r2SCAN+rVV10 run on C6H10Br2Cl2CuN8 (P21/c) finished: V/N = 12 A^3/atom [lab value: volume 11.96 Å³/atom (293 K, diffraction)]